DFT results

1. Ag3SbSe3 [No. 148], Bi(Sb) center, 1/4 substitution: HSE06 hybrid DFT a 7.528 Å, cell length c 21.15 Å, ⟨d_NN⟩ (dopant site, 6-fold coordination) 2.951 Å, ΔV/V (per-atom volumes) 0.633 %
2. Ca6SeTe5 [No. 12], I(Te) center (site 1 of 3), 1/20 substitution: GGA-PBEsol (remark: doubtful) energy of substitution 0.28 eV
3. double perovskite Cs2NaFeCl6: r2SCAN meta-GGA a 10.36 Å; vs lab value: a = 10.333 Å (X-ray powder diffraction)
4. W-Rh compound WRh2 [No. 141]: PET-MAD-S 1.6 (machine-learned potential) E_form -0.19 eV per atom
5. Ca2NF [No. 227]: DFT-LDA electron effective mass 0.41 m_e
6. W2MoAl3N6 [P3m1], Ru substituting for Mo, 1 in 4: r2SCAN meta-GGA energy of substitution 0.63 eV
7. LiSb3O4Cl2 [No. 38], Bi(Sb) center (site 1 of 3), 1/9 substitution: r²SCAN+SOC calculated largest E_g near the Fermi energy 2.230 eV, calculated E_LUMO − E_HOMO 2.230 eV
8. titanium molybdenum ruthenium nitride Ti3Mo4RuN8 [No. 8], neutral V(N) center (site 5 of 8), supercell size: 32 atoms: HSE06 hybrid DFT DOS within ~0.4 eV of E_F 0.292 states/eV per atom